r2SCAN run on tetragonal Ge2SiO6 (space group P42/mnm, No. 136) finished: theoretical lowest direct bandgap = 3.50 eV
r2SCAN run on monoclinic CuNiF7 (copper nickel fluoride) (space group C2/c, No. 15) finished: bulk modulus = 42 GPa
r2SCAN+rVV10 run on tetragonal LaYHfSe5 (lanthanum yttrium hafnium selenide) (space group P4/nmm, No. 129) finished: theoretical band-gap energy = 0.00 eV
HSE06 run on Al5N6 (space group Imm2) finished: theoretical band-gap energy = 1.49 eV
HSE06 run on tetragonal HgMnTe (mercury manganese telluride) (space group P4/nmm, No. 129) finished: theoretical band-gap energy = 0.39 eV
r2SCAN+rVV10 run on rhombohedral BiSc3O6 (bismuth scandium oxide) (space group R-3, No. 148) finished: cell volume per atom = 13.3 Å3/atom
r2SCAN run on tetragonal YVO4 (yttrium vanadate) (space group P4/nbm, No. 125), (111)-oriented surface finished: γ_surf = 0.78 J m⁻²
r2SCAN+U run on monoclinic CuCdO2 (copper cadmium oxide) (space group P2/c, No. 13) finished: cell volume per atom = 11.7 Å3/atom
r2SCAN run on tetragonal YCo4Al8 intermetallic (space group I4/mmm, No. 139) finished: cell volume per atom = 14.2 Å3/atom
r2SCAN+U run on rhombohedral AlCr7O12 (aluminum chromium oxide) (space group R-3, No. 148) finished: bulk modulus = 236 GPa
r2SCAN+U run on monoclinic Zn4TiO5 (zinc titanium oxide) (space group Pm, No. 6) finished: E_form = -1.97 eV per atom
r2SCAN run on tetragonal ZrTi2Si (zirconium titanium silicide) (space group I4/mmm, No. 139) finished: cell volume per atom = 17.9 Å3/atom
r2SCAN run on barium monoferrite (BaFe2S4) finished: modulus of elasticity in shear = 17 GPa, tensile modulus = 42 GPa
r2SCAN+rVV10 run on orthorhombic CrO3 (chromic anhydride) (space group Ama2, No. 40) finished: theoretical lowest direct bandgap = 2.31 eV; vs experiment: optical gap 2.0 eV
r2SCANh run on BIBO (BIBO) finished: theoretical band-gap energy = 5.23 eV; vs experiment: band gap 4.55 eV (single crystal)
r2SCAN run on La5V14Al12 (space group P-4m2) finished: density = 4.94 g/cm^3, cohesive energy (E_coh) = 4.31 eV per atom, DOS at the Fermi level = 0.736 per eV per atom